First-principles data

1. Rh5Mg (space group P-62m), with the lattice vectors of MgCu5: DFT (PBEsol) computed energy band gap 0.00 eV
2. ordered MgS0.2Se0.8 (space group Immm), under 6 GPa pressure: DFT (PBEsol) computed energy band gap 1.90 eV
3. Ti2PbO5 (space group Pmmn): WC computed energy band gap 2.17 eV
4. ordered Ga0.25Al0.75N (space group C2/m), -1.5% biaxial strain parallel to (001), zero out-of-plane strain: hybrid DFT (HSE06) computed energy band gap 4.80 eV; vs measured: Ga0.25Al0.75N (alloy, wurtzite, P63mc): band gap 5.25 eV (film, 300 K, deep-UV photoluminescence)
5. In2ScYN4 (space group C2/m): DFT-LDA computed energy band gap 1.93 eV
6. Au3Pt (space group C2/m), (001)-plane biaxial strain: +2.4%: HISS+SOC computed energy band gap 0.00 eV
7. α-Bi2SeO5 (space group Aem2), -0.8% uniaxial strain along [001]: HSE06+D3(BJ) computed energy band gap 4.10 eV
8. ordered Hf0.5Zr0.5SiAs (space group P4mm), with the lattice vectors of HfZrGe2As2: hybrid DFT (HSE06) computed energy band gap 0.00 eV
9. SnCoMnTi (space group F-43m), (001)-plane biaxial strain: +1.5%: HISS computed energy band gap 1.14 eV
10. AlRh4Mg2Si (space group P4/mmm): AM05 computed energy band gap 0.00 eV
11. Sb2S5 (space group Fdd2): GW (G0W0@PBEsol) computed energy band gap 3.04 eV
12. Cs2SeF2Br2Cl2 (space group Fmmm): hybrid DFT (HSE06) computed energy band gap 2.92 eV
13. WSSe (space group R3m), +0.5% biaxial strain in the (0001) plane: HSE06+D3(BJ) computed energy band gap 1.23 eV; vs measured: WSSe (R3m): optical gap 1.77 eV (film, 1 layer, 295 K, micro-photoluminescence peak)
14. CaLi2GeSe2S2 (space group Fmm2): DSH computed energy band gap 3.43 eV
15. ZnSe (space group P6422): HSEsol computed energy band gap 1.71 eV; vs measured: ZnSe (F-43m): band gap 2.67 eV (300 K, direct)
16. BiSbSeTe2 (space group R-3m): DFT-LDA (remark: doubtful: the gap is so narrow that the bands may be crossed or inverted) computed energy band gap 0.04 eV
17. Al2GaAs3 (space group R3): DD-r²SCANH computed energy band gap 2.05 eV
18. SC16 GaAs (space group Pa-3): HSEsol computed energy band gap 0.00 eV; vs measured: GaAs (sphalerite, F-43m): band gap 1.42 eV (298 K)
19. PbGeTe4 (space group I422): sX-LDA computed energy band gap 0.00 eV
20. InS (space group R-3m), -1% biaxial strain in the (0001) plane: HSE06+D3(BJ) computed energy band gap 1.84 eV; vs measured: unstrained InS (β, orthorhombic, Pnnm): band gap 2.07 eV (indirect)
21. Pd2KH (space group Fd-3m): DFT-LDA (remark: doubtful: the gap is so narrow that the bands may be crossed or inverted) computed energy band gap 0.06 eV
22. ordered Sn0.25Si0.25Ge0.5 (space group R3m), (0001)-plane biaxial strain: -1.5%: GAM computed energy band gap 0.00 eV
23. Mg6Se5O (space group P31m): RS-DDH computed energy band gap 3.45 eV
24. GaBaGeF (space group P4/nmm): HSE03 computed energy band gap 0.00 eV
25. Sn2SrTe3 (space group P-3m1), with the lattice vectors of CaSn2Te3: TPSS computed energy band gap 0.67 eV
26. Ag5Ti (space group P4/mmm): HISS computed energy band gap 0.00 eV
27. ordered In0.25Ga0.5Al0.25As (space group I-4): GW (G0W0@PBEsol) computed energy band gap 1.33 eV
28. ordered BaSe0.8Te0.2 (space group Immm): DD-r²SCANH computed energy band gap 3.23 eV
29. Mg3GeC2N6 (space group C2/m): hybrid DFT (HSE06) computed energy band gap 3.52 eV
30. ordered CuGa0.5Al0.5O2 (space group Pmma): DD-r²SCANH+SOC computed energy band gap 3.43 eV; vs measured: CuGa0.5Al0.5O2 (alloy, R-3m): band gap 2.84 eV (optical absorption)
31. Na2KPOS3 (space group Cm), under 1.5 GPa pressure: DD-PBE0 computed energy band gap 5.43 eV
32. ordered Ta0.125Nb0.875 (space group P4/mmm): hybrid DFT (HSE06) computed energy band gap 0.00 eV